As measured, Ag1 In1 Se2 (I-42d) has a highest zone-centre phonon of 219 cm⁻¹ (single crystal, polarised far-infrared reflectivity at room temperature). Within PBEsol, monoclinic Ag1 In1 Se2 in P2/m (remark: without LO-TO splitting) is found to have an ω_max(Γ) of 208 cm⁻¹.
tetragonal Ga1 Rh2 V1 in P4/mmm was studied in PET-MAD-S 1.6 (machine-learned potential) (remark: without LO-TO splitting), where its ω_max(Γ) equals 276 cm⁻¹.
tetragonal Al1 In1 P2 in P-4m2 (under 2 GPa pressure) was studied in GFN1-xTB (tight binding) (remark: without LO-TO splitting), where its ω_max(Γ) equals 392 cm⁻¹.
tetragonal Al2 B3 N5 in I-4m2 was studied in r2SCAN+D4 (remark: without LO-TO splitting), where its ω_max(Γ) equals 1144 cm⁻¹.
Within r2SCAN, Cr2Pt3 in I4/mmm (remark: doubtful: it relaxed to a cell whose proportions differ from the given one's by over 8%; without LO-TO splitting) is found to have an ω_max(Γ) of 254 cm⁻¹.
hexagonal As1 Ca2 Cu2 P1 in P-6m2 was studied in HSE06 (remark: without LO-TO splitting), where its ω_max(Γ) equals 261 cm⁻¹.
Ni2Si in P-62m was studied in PBEsol (remark: without LO-TO splitting), where its ω_max(Γ) equals 405 cm⁻¹.
cubic Au1 Cu1 in Pm-3m was studied in PBEsol (remark: without LO-TO splitting), where its ω_max(Γ) equals 188 cm⁻¹.
Within r2SCAN, monoclinic Lu1 S4 Ta1 in C2/c (uniaxial [001] strain of +1.5%, laterally clamped) (remark: without LO-TO splitting) is found to have an ω_max(Γ) of 433 cm⁻¹.
Within LDA, tetragonal Pd1 Pt1 Si4 in P4/mmm (under 15 GPa pressure) (remark: without LO-TO splitting) is found to have an ω_max(Γ) of 476 cm⁻¹.
monoclinic Ag2 Ge1 Hg1 Se3 Te1 in Cm (under 2 GPa pressure) was studied in PET-OMAD-S+D3(BJ) (machine-learned potential) (remark: without LO-TO splitting), where its ω_max(Γ) equals 296 cm⁻¹.
Within MACE-MPA-0 (machine-learned potential), BaSrIn4O8 in P-31m (remark: without LO-TO splitting) is found to have an ω_max(Γ) of 722 cm⁻¹.
Within r2SCAN+D3(BJ), monoclinic Ga1 In3 S1 Se1 Te2 in Cm (+4.5% shear deformation between [001] and [010]) (remark: without LO-TO splitting) is found to have an ω_max(Γ) of 287 cm⁻¹.
Within PBEsol, tetragonal Mg1 Pd2 Sc3 in P4/mmm (remark: without LO-TO splitting) is found to have an ω_max(Γ) of 286 cm⁻¹.
Within LDA, tetragonal As2 Cd1 in I4122 (uniaxial strain ε = -1.5% along [110]) (remark: without LO-TO splitting) is found to have an ω_max(Γ) of 258 cm⁻¹.
orthorhombic Ca1 K2 Te2 in Ibam was studied in r2SCAN (remark: without LO-TO splitting), where its ω_max(Γ) equals 250 cm⁻¹.
Ga2At3 in I41/amd (+1.5% biaxial strain in the (110) plane, other dimensions held) was studied in LDA (remark: without LO-TO splitting), where its ω_max(Γ) equals 122 cm⁻¹.
Within PBEsol, orthorhombic Cu2 Ge1 S1 Te2 in Imm2 (uniaxial strain ε = -1.5% along [001]) (remark: without LO-TO splitting) is found to have an ω_max(Γ) of 306 cm⁻¹.
LiAl2NbO6 in R3 was studied in SevenNet-0+D3(BJ) (machine-learned potential) (remark: without LO-TO splitting), where its ω_max(Γ) equals 729 cm⁻¹.
tetragonal Al2 Pt1 Sr1 Zn1 in I4mm was studied in SevenNet-l3i5 (machine-learned potential) (remark: without LO-TO splitting), where its ω_max(Γ) equals 286 cm⁻¹.
Within r2SCAN, trigonal As1 Ba1 Bi1 Mg2 in P3m1 (remark: without LO-TO splitting) is found to have an ω_max(Γ) of 258 cm⁻¹.
trigonal In4 N1 Sb3 in P3m1 was studied in SevenNet-0 (machine-learned potential) (remark: without LO-TO splitting), where its ω_max(Γ) equals 495 cm⁻¹.
Within SOGGA11, Fr2YInI6 in Fm-3m (remark: without LO-TO splitting) is found to have an ω_max(Γ) of 138 cm⁻¹.
Within PBEsol, rhombohedral As2 Li4 Sr1 in R-3m (remark: without LO-TO splitting) is found to have an ω_max(Γ) of 427 cm⁻¹.
orthorhombic Ge3 O8 Sn1 in Immm was studied in PBEsol (remark: without LO-TO splitting), where its ω_max(Γ) equals 819 cm⁻¹.
Within PBEsol, tetragonal Mg2 Nb2 Zr1 in I4/mmm (remark: without LO-TO splitting) is found to have an ω_max(Γ) of 247 cm⁻¹.
Within PBEsol, orthorhombic Ag1 Cu2 Sr2 in Immm (remark: without LO-TO splitting) is found to have an ω_max(Γ) of 160 cm⁻¹.
Within rev-vdW-DF2, tetragonal Nb1 Ta3 W2 in P4/mmm (remark: without LO-TO splitting) is found to have an ω_max(Γ) of 210 cm⁻¹.
orthorhombic Be1 Cd4 S1 Se4 in Imm2 was studied in PBEsol (remark: without LO-TO splitting), where its ω_max(Γ) equals 461 cm⁻¹.
Within MACE-MPA-0 (machine-learned potential), tetragonal Cu1 Pd2 in I4/mmm (remark: without LO-TO splitting) is found to have an ω_max(Γ) of 201 cm⁻¹.
Measurements on unstrained C1 O3 Sr1 (Pnma) find a highest zone-centre phonon of 1546 cm⁻¹ (298 K, Raman spectroscopy). rhombohedral C1 O3 Sr1 in R3m (uniaxial strain ε = -1% along [1-100]) was studied in PBEsol (remark: without LO-TO splitting), where its ω_max(Γ) equals 1432 cm⁻¹.
When Si (Fd-3m) is measured, the highest zone-centre phonon is 520 cm⁻¹ (Raman scattering). Within r2SCAN, Si-III (remark: without LO-TO splitting) is found to have an ω_max(Γ) of 457 cm⁻¹.